ordered Mg0.5Zn0.5Zr [P4/mmm]
functional: r2SCAN meta-GGA
average DOS within approximately ±0.2 eV of the Fermi level: 0.825 states/eV per atom
direction-averaged Drude plasma frequency: 4.357 eV
intraband plasma energy for polarisation parallel to the basal plane: 4.687 eV
c-axis Drude plasma frequency: 3.609 eV
direction-averaged resistivity scaling figure of merit (ρ0λ): 11.77 10⁻¹⁶ Ω m²
(ρλ)_ab: 10.01 10⁻¹⁶ Ω m²

D022 NbAl3 [I4/mmm]
functional: DFT-LDA
average DOS within approximately ±0.2 eV of the Fermi level: 0.160 states/eV per atom
mean carrier speed at the Fermi energy: 2.960 10⁵ m/s

CuMo6Rh [Pm-3]
functional: r2SCAN meta-GGA
average DOS within approximately ±0.2 eV of the Fermi level: 1.061 states/eV per atom

Pt3Sn [P6_3/mmc]
functional: revTPSS
average DOS within approximately ±0.2 eV of the Fermi level: 0.547 states/eV per atom

ordered Si0.5Ge0.5 [P6_3/mmc]
functional: GFN1-xTB (tight binding)
average DOS within approximately ±0.2 eV of the Fermi level: 0.475 states/eV per atom
mean carrier speed at the Fermi energy: 6.499 10⁵ m/s
total energy per atom referenced to the zinc-blende (B3) structure: 367.5 meV per atom

AuGa2InLa [Imm2]
functional: r2SCAN+SOC
average DOS within approximately ±0.2 eV of the Fermi level: 0.264 states/eV per atom

CuMg [Cmcm], same cell size and shape as MgZn
functional: MS0
average DOS within approximately ±0.2 eV of the Fermi level: 0.352 states/eV per atom
mean carrier speed at the Fermi energy: 9.466 10⁵ m/s

alpha-Ti, +1.5% shear deformation between [11-20] and [1-100]
functional: SCAN
average DOS within approximately ±0.2 eV of the Fermi level: 0.962 states/eV per atom
mean carrier speed at the Fermi energy: 3.070 10⁵ m/s
energy relative to the unstrained structure: 0.678 meV per atom
σ_shear: 0.835 GPa

Cd3MnO4 [Pmmm]
functional: AM05
remark: not the ground state
average DOS within approximately ±0.2 eV of the Fermi level: 0.146 states/eV per atom
degree of spin polarisation around EF: 85.72 %
maximum atom-resolved spin moment: 4.369 μ_B

ScAu4Zn3 [P4/mmm], on the lattice of TiAu4Zn3
functional: N12
average DOS within approximately ±0.2 eV of the Fermi level: 0.346 states/eV per atom

ordered TiPtNiIn0.5Al0.5 [P-4m2], -0.5% [001] uniaxial strain
functional: r2SCAN+rVV10
average DOS within approximately ±0.2 eV of the Fermi level: 0.742 states/eV per atom

CaMgYZn [P4mm]
functional: SOGGA
remark: doubtful
average DOS within approximately ±0.2 eV of the Fermi level: 0.856 states/eV per atom

EuGaRh [P4/nmm]
functional: DFT-LDA
average DOS within approximately ±0.2 eV of the Fermi level: 1.209 states/eV per atom
degree of spin polarisation around EF: 75.91 %
maximum atom-resolved spin moment: 6.684 μ_B

FeB [Pnma], on the lattice of VB
functional: HSE06 hybrid DFT
average DOS within approximately ±0.2 eV of the Fermi level: 0.193 states/eV per atom
degree of spin polarisation around EF: -30.65 %
maximum atom-resolved spin moment: 3.067 μ_B
experiment: unstrained FeB (Pnma): ordered moment = 1.1 μB (for Fe, 4 K, magnetisation)

IrTi [Cmmm], +1.5% (001) biaxial strain
functional: GAM
average DOS within approximately ±0.2 eV of the Fermi level: 0.871 states/eV per atom
mean carrier speed at the Fermi energy: 3.511 10⁵ m/s
energy relative to the unstrained structure: 7.112 meV per atom
⟨σ∥⟩ (tension positive): 6.364 GPa

NbAgCo3Ni [R3m]
functional: r2SCAN+SOC
average DOS within approximately ±0.2 eV of the Fermi level: 0.807 states/eV per atom
maximum atom-resolved spin moment: 1.605 μ_B
largest orbital moment magnitude on any atom: 0.065 μ_B